Computed values

HSE06 predicts that HfNbTa$_{2}$Ge$_{2}$ in Cmcm (at 10 GPa) has a theoretical band gap of 0.00 eV.
PBEsol predicts that Mg3Rh2Au in Cmmm (on the lattice of Mg3Rh2Ni) has a density of states within about 0.2 eV of the Fermi level of 0.217 states/eV per atom, a Drude plasma energy (mean over directions) of 5.126 eV and a resistivity times mean free path, ρλ (mean over directions) of 16.32 10⁻¹⁶ Ω m².
SevenNet-0 (machine-learned potential) predicts that Pb$_{5}$HgSe$_{4}$Te$_{2}$ in P$\bar{6}$m2 has an energy of formation of -0.38 eV per atom.
r²SCAN gives TiRh2Al in P4/mmm a density of 8.263 g/cm³, a mean distance to the nearest neighbour of 2.636 Å, a lattice constant a of 3.098 Å, a lattice constant c of 5.875 Å and a mean distance from the Al site to its 14 nearest neighbours of 2.810 Å.
PBEsol gives Nb2Cu in P21/m a lowest optical phonon at the zone centre (negative if imaginary) of 90.43 cm⁻¹.
HSE06 gives In$_{3}$GaN$_{4}$ in P3m1 a theoretical band gap of 0.99 eV.
PBEsol predicts that CsNaHgS$_{2}$ in I$\bar{4}$m2 has a mean electron mass of 0.19 electron masses.
GAM gives Pt2Mo-type VNi$_{2}$ an energy of formation of -0.15 eV per atom.
PBEsol predicts that Y$_{2}$HfP$_{3}$ in I4/mmm has an elastic constant C33 of 280.2 GPa, an elastic constant C44 of 53.03 GPa, a Drude plasma energy (mean over directions) of 4.518 eV, a Drude plasma energy (in the basal plane) of 4.493 eV, a Drude plasma energy (along c) of 4.567 eV and a resistivity times mean free path, ρλ (mean over directions) of 19.57 10⁻¹⁶ Ω m².
G0W0+BSE predicts that vacancy-ordered double perovskite Rb2SnCl6 in Fm-3m (-2% uniaxial strain along [001]) has a binding energy of the lowest direct exciton of 1.330 eV and a refractive index at 589 nm with excitons of 1.702. Experiment gives unstrained Rb2SnCl6 (Fm-3m) a refractive index of 1.665 (powder, at 589 nm, grain immersion in white light).
optB88-vdW gives Zn$_{4}$CdS$_{3}$Se$_{2}$ in I4mm (remark: doubtful: it includes the strain energy of another functional's geometry) an energy of formation of -0.58 eV per atom.
PET-OMat-S (machine-learned potential) gives SrLaO$_{4}$ in Cm (remark: without LO-TO splitting) a top optical phonon of 1026 cm⁻¹.
r²SCAN predicts that ScRh$_{2}$NiB in P4/mmm (+3% biaxial strain in the (110) plane, other dimensions held) has a mean distance to the nearest neighbour of 2.202 Å, a shortest distance from B to its first shell of neighbours of 1.986 Å and a longest distance from B to its first shell of neighbours of 2.081 Å.
GAM predicts that AlN in R3m (at 7.5 GPa) has a volume of 10.2 Å³ per atom. When AlN (P63mc) at ambient pressure is measured, the volume is 10.43 Å³/atom (diffraction).
PBEsol predicts that Cd3SeTe2 in I-4m2 has a volume of 32.1 Å³ per atom.
HISS gives Ga$_{2}$Se$_{2}$Te in Immm (remark: without LO-TO splitting) a top optical phonon of 243 cm⁻¹.
r²SCAN predicts that Te$_{2}$O$_{2}$SeS in Pm (remark: doubtful: it includes the strain energy of another functional's geometry) has an energy of mixing from TeOSe and TeOS in the P21/m structure of 2.641 meV/atom.
HSEsol gives CuAu-type AgInS$_{2}$ a volume of 23.8 Å³ per atom. When AgInS2 (R-3m) is measured, the volume is 19.76 Å³/atom (diffraction).
evGW@r²SCAN gives wurtzite LaN in P6$_{3}$mc a theoretical smallest direct gap of 2.960 eV.
PET-MAD-S 1.6 (machine-learned potential) predicts that ZnPb$_{4}$SSe$_{4}$ in Imm2 (remark: without LO-TO splitting) has a top optical phonon of 196 cm⁻¹.
r²SCAN+rVV10 gives CdSeO$_{4}$ in Pmn2$_{1}$ (remark: doubtful: it includes the strain energy of another functional's geometry) an energy of formation of -1.04 eV per atom. Measurements on CdSeO4 (phase not stated) find a formation enthalpy of -633 kJ/mol (single crystal, 298 K).
HSE06 gives Ba$_{2}$STe in P4/mmm a volume of 38.6 Å³ per atom.
r²SCAN+D4 gives AlInO$_{2}$ in I4mm (-1% uniaxial strain along [110]) a volume of 14.8 Å³ per atom.
r²SCAN+D3(BJ)-ATM predicts that In5SnBiSb2Te in P1 has an energy of mixing from In5SnSb3Te and In5SnBi3Te in the P1 structure of 0.965 meV/atom.